K2Pt(CN)4I2 (P21/c): calculated and measured properties

Volume
- lab: 21.68 Å³/atom (diffraction)
- calculated, DFT-r2SCAN: 22.07 Å³/atom